rSCAN predicts that CaAuSb [#186] has a V/N of 25.2 Å3/atom. As measured, CaAuSb (P63/mmc) has a volume of 23.85 Å³/atom (diffraction).
PBEsol gives MgHfIr2 [#225] (on the lattice of MgTiIr2) a theoretical bandgap of 0.00 eV.
r2SCAN predicts that Ta3In [P4/mmm] (+1.2% biaxial strain in the (100) plane) has a near-Fermi-level density of states (DOS, window half-width ≈ 0.2 eV) of 0.535 states/eV per atom, an average electron speed at the Fermi level of 3.950 10⁵ m/s, a strain energy per atom of 3.537 meV/atom and an average in-plane stress (σ_xx + σ_yy)/2 (tensile > 0) of 2.680 GPa.
r²SCAN+rVV10 gives Pd2B [#12] (on the lattice of Ni2B) a near-Fermi-level density of states (DOS, window half-width ≈ 0.2 eV) of 0.215 states/eV per atom.